DFT results

At the RPBE level, InGaAl2O6 (space group R3) (+2% uniaxial strain along [0001]) shows a volume of 10 A^3/atom. At the PET-MAD-S 1.6 (machine-learned potential) level, SnSi4C5 (space group R3m) shows a frequency of the lowest Γ-point optical mode (negative values denote imaginary frequencies) of 102.5 1/cm. According to LDA, Nb1 S1 Se1 (space group P63mc, #186) (in the MoSSe lattice) has a mean density of states in a window of roughly ±0.2 eV centred on E_F of 0.912 states/eV per atom. At the HSE06 level, As1 In2 P1 (space group P-4m2, #115) (sheared by +3.6% between the [110] and [001] axes) shows a calculated bandgap of 0.8 eV. At the PBEsol level, GaSc3N4 (space group P4/mmm) shows a calculated bandgap of 0.2 eV. According to PBEsol, Cu2 S4 Sn1 Tl2 (space group Ibam, #72) (biaxial ε_∥ = -1.2%, (100) plane) has a distance from sulfur to the furthest atom in its first coordination sphere of 2.474 Å and a lattice strain perpendicular to the (100) planes of 1.443 %. At the PBEsol level, Co1 Ir1 Ru1 Si6 (space group I4mm, #107) shows a ρ of 6.756 g/cm^3, a mean NN distance of 2.368 Å, an a of 3.805 Å, a c of 17.68 Å and a mean Ir-site bond distance (CN = 8) of 2.462 Å. According to PW91, Pb2 S1 Te1 (space group P-4m2, #115) (remark: doubtful: the gap is so narrow that the bands may be inverted) has a harmonic mean of the directional hole effective masses of 0.571 mₑ. According to revPBE, C2 Hg1 O6 Zn1 (space group R-3, #148) (remark: doubtful: it includes the strain energy of another functional's geometry) has a heat of formation of -1.1 eV per atom. According to PET-OMAD-S (machine-learned potential), GeSc2Se2Te2 (space group Pmm2) (remark: without LO-TO splitting) has a highest optical phonon frequency at Γ of 233 1/cm. At the r²SCAN level, Mn1 O2 (space group P42nm, #102) (external pressure of 4 GPa) shows an electron effective mass of 1.27 mₑ. According to r²SCAN+rVV10, Hf1 N8 Si4 Ti1 (space group Pm, #6) (remark: doubtful) has an electron effective mass of 1.71 mₑ. According to r²SCAN, an isolated sheet of Sb2 Te3 (biaxial in-plane strain ε = +1%) has a conduction band minimum below the vacuum level of 4.4 eV. At the EAM (force field) level, B2 TiNi (space group Pm-3m) (at 9 GPa) shows a volume of 13 A^3/atom. In the lab, TiNi (P21/m) at ambient pressure shows a volume of 13.70 Å³/atom (diffraction). According to PBE, N8 Si5 Zr1 (space group Pm, #6) (biaxial ε_∥ = +3%, (010) plane) has a volume of 12 A^3/atom. At the PET-MAD-S 1.6+D3(BJ) (machine-learned potential) level, ZrSiSe (space group P4/nmm) shows a C44 of 87.92 GPa, a Poisson's ratio (Hill) of 0.213, a longitudinal sound velocity v_l (polycrystalline) of 5.502 km/s, a polycrystalline transverse sound velocity of 3.323 km/s and an elastic Debye temperature θ_D of 414.6 K. At the PBEsol level, Cd1 Ga1 In1 S4 (space group P222, #16) shows a Voigt–Reuss–Hill shear modulus of 19.71 GPa, an aggregate Young's modulus Y (VRH) of 51.18 GPa, a Poisson's ratio (Hill) of 0.298, a longitudinal sound velocity v_l (polycrystalline) of 4.010 km/s and a polycrystalline transverse sound velocity of 2.151 km/s. According to r²SCAN0, O6 Pb2 Sn1 Ti1 (space group Pmm2, #25) (biaxial ε_∥ = +1.5%, (010) plane) has a calculated lowest direct band-gap energy E_dir of 4.044 eV. According to CHGNet 0.3.0 (machine-learned potential), C2 Hf1 Si1 (space group P63mc, #186) (ε_[11-20] = -3%, uniaxial) has a volume of 13 A^3/atom. According to PBE+U, F6 Fe1 K1 Ru1 (space group Imma, #74) has a largest atomic spin magnetic moment of 3.790 μ_B. At the PBEsol level, Hf1 O4 Sn1 (space group Cmmm, #65) (+2.4% [100] uniaxial strain, lateral dimensions fixed) shows a frequency of the lowest Γ-point optical mode (negative values denote imaginary frequencies) of 114.4 1/cm. According to SevenNet-0 (machine-learned potential), As1 In3 Sb2 (space group I4/mmm, #139) (biaxial ε_∥ = -1.5%, (001) plane) has a ΔE vs. the undeformed cell of 4.316 meV atom⁻¹ and an avg. in-plane stress (+ = tension) of -1.723 GPa. According to PBEsol, Cd1 Pb1 Se2 (space group R-3m, #166) has a ρ of 7.849 g/cm^3, a mean NN distance of 2.888 Å, an a of 4.156 Å, a c of 20.26 Å and a mean Cd-site bond distance (CN = 6) of 2.839 Å. According to HSE06@PBE, anatase-type SnO2 (ε_[110] = -3%, uniaxial) has a calculated lowest direct band-gap energy E_dir of 3.576 eV. In the lab, SnO2 (P42/mnm) shows a band gap of 3.5 eV (n-type electrode). At the r²SCAN level, Mo2 N3 W1 (space group P-6m2, #187) ((11-20)-plane biaxial strain: +2%, cell clamped out of plane) shows a mean NN distance of 2.194 Å, a minimum first-shell distance around Mo of 2.189 Å and a distance from molybdenum to the furthest atom in its first coordination sphere of 2.247 Å. At the PBE+D3(BJ) level, Al4 S1 Se3 (space group P3m1, #156) shows a ρ of 3.301 g/cm^3, a mean NN distance of 2.418 Å, an a of 3.685 Å and a mean Al-site bond distance (CN = 4) of 2.454 Å. At the PBEsol level, Ce3 In1 (space group Pm-3m, #221) (biaxial ε_∥ = +0.75%, (110) plane) shows a mean density of states in a window of roughly ±0.2 eV centred on E_F of 3.306 states/eV per atom, an average Fermi velocity of 1.226 10⁵ m/s, a spin polarisation near the Fermi level of 35.83 %, a largest atomic spin magnetic moment of 0.625 μ_B, a ΔE vs. the undeformed cell of 0.588 meV atom⁻¹ and an avg. in-plane stress (+ = tension) of 0.824 GPa. According to PET-OMat-S (machine-learned potential), In2 N5 Sc2 Y1 (space group R3m, #160) has a bulk modulus B of 169 GPa. According to PET-OMat-S (machine-learned potential), Al1 As1 P1 Tl1 (space group Pmn21, #31) has a bulk modulus B of 57 GPa. According to PET-OMAD-S (machine-learned potential), Cl6 K2 W1 (space group Fm-3m, #225) has a volume of 25 A^3/atom. According to PBE, As4 Ba2 Mn3 (space group I222, #23) has a heat of formation of -0.6 eV per atom. At the PBE level, HfZrO4 (space group P-4m2) (+2.25% shear strain between [110] and [001]) shows a ΔE vs. the undeformed cell of 0.023 meV atom⁻¹ and a shear component of the stress tensor of 0.061 GPa.